VLi2NaO4 in I-42m was studied in r2SCAN+U, where its bulk modulus K equals 56 GPa.

Within r2SCAN+rVV10, B2 GaRu is found to have a density of 10.61 g/cm3, an energy of cohesion of 5.20 eV/atom and a DOS(E_F) of 0.864 per eV per atom.

Within r2SCAN, Al16AgO24 in C2/m is found to have a net magnetic moment μ of 0.00 μB/atom.

Within G0W0@r2SCAN, anti-bixbyite Mg3N2 is found to have a computed smallest direct gap from G0W0 with spin-orbit coupling of 3.29 eV and a computed energy difference between the lowest direct and fundamental quasiparticle gaps (G₀W₀ including spin–orbit coupling) of 0.00 eV.

Within r2SCAN, Lu8Ca3SrO16 in Pmc2_1 is found to have an enthalpy of formation of -3.64 eV/atom.

MoB2O6 in P2221 was studied in r2SCAN, where its enthalpy of formation equals -2.29 eV/atom.

GaRhTi6 in Pm-3 was studied in r2SCAN, where its density equals 5.96 g/cm3, its energy relative to competing phases equals 36 meV/atom, its energy of cohesion equals 4.94 eV/atom and its DOS(E_F) equals 0.67 per eV per atom.

Pd2USe4 in I41/a was studied in HSE06, where its computed direct gap E_g^dir equals 0.83 eV.

InIrHo in P-62m was studied in r2SCAN (remark: 4f moments left out), where its net magnetic moment μ equals 0.00 μB/atom.

Within r2SCAN, BiBaTlTeO6 in P4/nmm is found to have a cell volume per atom of 15.4 Å³ per atom.

Dy2Ti2O7 in Fd-3m was studied in r2SCAN, where its cell volume per atom equals 11.7 Å³ per atom.

Within r2SCAN+rVV10, Ba2PbMoO6 in P21/c is found to have an electron band mass of 0.83 m₀.

Within r2SCAN+D4, B3ON2F in Pnma is found to have a density of 2.36 g/cm3 and an energy relative to competing phases of 36 meV/atom.

Within r2SCAN, NbTi4Se8 in P-3m1 is found to have a net magnetic moment μ of 0.21 μB/atom.

Within r2SCAN+U ΔSCF, scaled to measurement, NaBaLaSiO5 in Ima2 is found to have an estimated lowest 4f→5d absorption energy of Ce³⁺ of 2.87 eV.

Within r2SCAN, WGa2Zn3Li6S12 in P222 is found to have an enthalpy of formation of -1.08 eV/atom.

Mg2Hf3N2 in R-3m was studied in r2SCAN, where its shear modulus of elasticity equals 75 GPa and its Young modulus equals 184 GPa.

Within r2SCAN, Ru4WSc2Lu(310) surface in P4/mmm is found to have a γ_surf of 2.46 J m-2.

Ir2Ce(111) surface in Fd-3m was studied in r2SCAN, where its work function equals 3.07 eV.

Ti3SeS in P4/nmm was studied in r2SCAN+D4, where its enthalpy of formation equals -1.18 eV/atom.

When RhAgO2 (R-3m) is measured, the band gap is 1.7 eV (powder, diffuse reflectance). 3R-RhAgO2 was studied in HSE06, where its computed direct gap E_g^dir equals 2.46 eV and its computed band gap with SOC equals 2.12 eV.

GeSbTe3 in R3m was studied in r2SCAN+rVV10, where its energy of exfoliation equals 23.6 meV/Å^2 and its exfoliation energy excluding the vdW contribution equals 7.7 meV/Å^2.

Within r2SCAN+rVV10, InV2Cl6 in P2/m is found to have an enthalpy of formation of -1.56 eV/atom.

AlNbTi in I4mm was studied in PBEsol, where its cell volume per atom equals 16.5 Å³ per atom.

Cu4Ni8Y5 in Imm2 was studied in r2SCAN, where its cell volume per atom equals 15.9 Å³ per atom.

Within HSE06, K2O2 in Cmce is found to have a computed direct gap E_g^dir of 4.25 eV.

Within r2SCAN, ZnBeP4 in Pbca is found to have a net magnetic moment μ of 0.00 μB/atom.

Within r2SCAN+rVV10, AsO2 in Pna2_1 is found to have a STH binding energy of 0.54 eV and a STH level depth of 1.39 eV.

Within r2SCAN, RuTaMg2 in P4/nmm is found to have an enthalpy of formation of -0.26 eV/atom.

Al15AgO24 in R3 was studied in r2SCAN, where its cell volume per atom equals 8.7 Å³ per atom.

Within r2SCAN+rVV10, Cd3Bi2OF10 in C2 is found to have a cell volume per atom of 13.3 Å³ per atom.

Within r2SCAN, Be5Pd2Rh4 in I4mm is found to have a cell volume per atom of 11.1 Å³ per atom.